Simulation summary

GeGa2Te4 in I-4m2, No. 119 was studied in PBEsol, where its average volume per atom equals 26.5 Å³/atom.
SrSc2ZrO6 in I-42m was studied in rigid-ion Morse (force field) (remark: without LO-TO splitting), where its highest Γ-point phonon frequency equals 889 cm-1.
Within GLLB-SC, a 2D slab of diyttrium trisulfide is found to have a computed direct band gap of 5.026 eV.
Ni3GeO4 in Cm (-2% uniaxial strain along [001]) was studied in rev-vdW-DF2, where its average volume per atom equals 9.8 Å³/atom.
Within r2SCAN, AlIn3P2As2 in C2, No. 5 is found to have a lattice constant a of 13.13 angstrom, a b-axis length of 5.894 angstrom, a lattice parameter c of 5.893 angstrom, a calculated density of 4.742 g/cc, a nearest-neighbor distance averaged over all atoms of 2.469 angstrom and a β (conventional cell) of 116.4 deg.
Within HSE06@PBE, ZnMg5O6 in P31m, No. 157 is found to have a computed band-gap energy of 4.72 eV.
Zr3Tl in Pm-3n was studied in SevenNet-0 (machine-learned potential) (remark: without LO-TO splitting), where its highest Γ-point phonon frequency equals 172 cm-1.
A 2D slab of MoWS4 (biaxial in-plane strain ε = +0.5%) was studied in GFN1-xTB (tight binding), where its conduction-band effective mass equals 0.49 m_e.
Within PBEsol, AgAuSm2Sb4 in P-4m2, No. 115 (remark: not the ground state) is found to have a density of electronic states g(E) within roughly 0.2 eV on either side of the Fermi level of 2.157 states/eV per atom, a spin polarization near EF of 79.41 % and a highest spin moment of any atom of 5.526 Bohr magnetons.
AlGa3N4 in Cm, No. 8 (biaxially strained by +2% in the (001) plane) was studied in PBE, where its energy relative to the unstrained structure equals 9.386 meV per atom and its ⟨σ∥⟩ (tension positive) equals 6.486 GPa.
Ti2NbHfO8 in Pmmm, No. 47 was studied in vdW-DF-cx (remark: doubtful: the cells may be in different spin or electronic states, so their differences needn't come from the stated change), where its density of electronic states g(E) within roughly 0.4 eV on either side of the Fermi level equals 0.458 states/eV per atom.
In experiments on CuBr (F-43m), the volume is 23.03 Å³/atom (diffraction). Within LDA, copper monobromide in Fm-3m, No. 225 is found to have an average volume per atom of 17.6 Å³/atom.
Within PBE, MnY2Se4 in Fd-3m, No. 227 (in the Y2ZnSe4 lattice) is found to have a net magnetization of 0.71 μ_B/atom.
NaLiTa2O6 in Cmmm was studied in PBEsol (remark: doubtful), where its harmonic mean of the directional hole effective masses equals 1.693 m_e.
Within RPBE, Ti2WNbO8 in P2/m, No. 10 (biaxially strained by +2% in the (010) plane) is found to have a density of electronic states g(E) within roughly 0.4 eV on either side of the Fermi level of 0.468 states/eV per atom.
Within PBEsol, NiFeMnO4 in Imma, No. 74 (+1.6% strain along the [100] axis, no transverse cell relaxation) is found to have a nearest-neighbor distance averaged over all atoms of 1.919 angstrom, a shortest Fe–neighbor distance in the first coordination shell of 1.892 angstrom and a longest Fe–X distance (X = first-shell neighbor) of 1.904 angstrom.
Al3InP2As2 in Pm, No. 6 (biaxially strained by +0.8% in the (001) plane) was studied in PBE, where its computed direct band gap equals 1.196 eV.
Within MACE-MPA-0 (machine-learned potential), PbHfSr2O6 in Fm-3m, No. 225 is found to have a Hill shear modulus of 74.54 GPa, an E_VRH of 190.6 GPa, an elastic modulus C11 of 271.3 GPa, an elastic modulus C12 of 79.68 GPa, an elastic modulus C44 of 62.97 GPa and a ν_VRH of 0.279.
Within PBE, GeSi7C8 in R3m, No. 160 is found to have a formation energy per atom of -0.18 eV atom⁻¹.
Within PBE, LaBiAl2O6 in R32 is found to have a formation energy per atom of -2.69 eV atom⁻¹.
Within r2SCAN, NbTi5 in Pmmm, No. 47 (biaxially strained by +2.4% in the (010) plane) is found to have a density of electronic states g(E) within roughly 0.2 eV on either side of the Fermi level of 1.648 states/eV per atom.
NbHfCN in R3m, No. 160 (biaxially strained by +4.5% in the (0001) plane) was studied in PBE, where its computed band-gap energy equals 0.00 eV.
Zr2HfS6 in P-3m1, No. 164 was studied in PBE, where its calculated density equals 5.022 g/cc, its nearest-neighbor distance averaged over all atoms equals 2.695 angstrom, its lattice constant a equals 4.419 angstrom, its lattice parameter c equals 10.82 angstrom and its average nearest-neighbor distance at the 4-coordinate S site equals 2.706 angstrom.
SnBaO2 in P4mm, No. 99 (in the PbSnO2 lattice) was studied in optB88-vdW (remark: without LO-TO splitting), where its highest Γ-point phonon frequency equals 410 cm-1.